Computed values

## tetragonal magnesium dicarbide (P4_2/mnm, #136), germanium at the magnesium position (Ge_Mg), substituted fraction x = 1/16
r²SCAN+SOC results
substitutional energy: 4.62 eV

## monoclinic CoMnO4 (C2/m, #12)
r²SCAN+D3(BJ) results
largest local magnetic moment (spin contribution): 2.678 μ_B

## orthorhombic CuGeO3 (Pmma)
MACE-MPA-0+D3(BJ) (machine-learned potential) results
remark: not the ground state
volume: 12.0 Å3/atom
expt.: volume = 11.98 Å³/atom (diffraction)

## (100)-oriented tetragonal PtCo2Ir surface (P4/nmm, #129), 3.7 Å thick
hybrid DFT (HSE06) results
remark: doubtful: it includes the strain energy of another functional's geometry
surface energy: 1.95 J/m^2